[DFT (PBEsol)] Al₂PSb (space group Cm), fixed Ga₂PSb cell (remark: without LO-TO splitting): highest Γ-point phonon frequency = 428 cm-1
[HSE06 hybrid DFT] MnFeSi₈ (space group Cmmm): density of states N(E) averaged over approximately E_F ± 0.2 eV = 0.185 states/eV per atom, spin polarisation of the electronic states near the Fermi level = 25.87 %
[WC] Ti3Ni (space group P4/mmm) (remark: doubtful: it includes the strain energy of another functional's geometry): ΔE_f = -0.21 eV atom⁻¹
[r2SCAN meta-GGA] LiLa₂AuO₂Te₂ (space group P4̄m2): average volume per atom = 21.8 Å^3/atom
[PET-OMAD-S (machine-learned potential)] Sc₃Zr (space group P4/mmm) (remark: without LO-TO splitting): highest Γ-point phonon frequency = 179 cm-1
[r2SCAN+SOC] zinc metagermanate ilmenite, under biaxial strain of +2.4% in the (0001) plane: theoretical band gap E_g = 2.77 eV
[DFT (PBEsol)] MnSn2 (space group Pnnm) (remark: not the ground state): average volume per atom = 21.5 Å^3/atom [experiment: MnSn2 (I4/mcm): volume = 19.94 Å³/atom (157 K, diffraction)]
[optB88-vdW] Nb₂Ru₃Al (space group Cmmm): ΔE_f = -0.42 eV atom⁻¹
[DFT (PBEsol)] TiAu5 (space group P-62m), on the lattice of ScAu5: basal-plane ρ_e-ph at room temperature = 34.93 uOhm cm, e-ph resistivity at room temperature (I ∥ c) = 25.22 uOhm cm, EPC constant λ = 0.476, electronic mean free path ℓ at room temperature = 4.949 nm
[DFT (PBEsol)] Zn₂Ga (space group P3̄m1): basal-plane ρ_e-ph at room temperature = 6.400 uOhm cm, e-ph resistivity at room temperature (I ∥ c) = 9.881 uOhm cm, EPC constant λ = 0.675, electronic mean free path ℓ at room temperature = 9.877 nm
[DFT (PBEsol)] CaPtSiGe2 (space group I4mm): basal-plane ρλ = 15.26 10⁻¹⁶ Ω m², c-axis resistivity–mean free path product = 18.16 10⁻¹⁶ Ω m², Hill-averaged Poisson ratio = 0.350, longitudinal sound speed in the polycrystalline material = 4.448 km s⁻¹, S-wave velocity of the polycrystalline material = 2.136 km s⁻¹, elastic Debye temperature θ_D = 269.1 K
[HSE06 hybrid DFT] K₂ThSnSe₂S₂ (space group P2/m) (remark: doubtful: it includes the strain energy of another functional's geometry): ΔH_mix relative to K₂ThSnSe₄ (P2/m) and K₂ThSnS₄ (P2/m) = 20.99 meV per atom